Within SCAN, rock-salt CdTe (Fm-3m) (remark: without LO-TO splitting) is found to have a highest-frequency Γ mode without LO–TO splitting of 73 1/cm. As measured, CdTe (F-43m) has a highest zone-centre phonon of 141 cm⁻¹ (Raman scattering).
Within PBE+D3(BJ), BaO (P4/nmm) (on the lattice of PbO) is found to have a me* of 0.44 m0. Experimentally, unstrained BaO (phase not stated) has an electron mass of 0.86 m_e (500 to 700 K, polaron, Hall mobility).
Within PBE+D3(BJ), Cu₂Sb₂S₅ (P3̄m1) (remark: doubtful) is found to have a density of states within about 0.2 eV of the Fermi energy of 0.600 states/eV per atom.
Within PET-OMAD-S (machine-learned potential), Sn₂Cu₃Ag₃ (Pm) (+1% [100] uniaxial strain) is found to have an atomic volume of 16 A^3/atom.
ZnMgO₂ (P4̄m2) (biaxial ε∥ = -2%, (001) plane) was studied in r²SCAN, where its atomic volume equals 12 A^3/atom.
Within GGA-PBEsol, NbCu₃Se₂S₂ (Cmm2) (biaxial ε∥ = +1%, (001) plane) is found to have a me* of 1.08 m0.
Within GGA-PBEsol, YLaSe₃ (P3m1) is found to have a frequency of the lowest Γ-point optical mode (negative values denote imaginary frequencies) of 69.99 1/cm.
A sheet of CdTeMoO6 was studied in r²SCAN, where its lattice parameter a equals 5.278 angstrom, its average nearest-neighbor distance equals 1.864 angstrom and its out-of-plane distance between the outermost atoms equals 7.824 angstrom.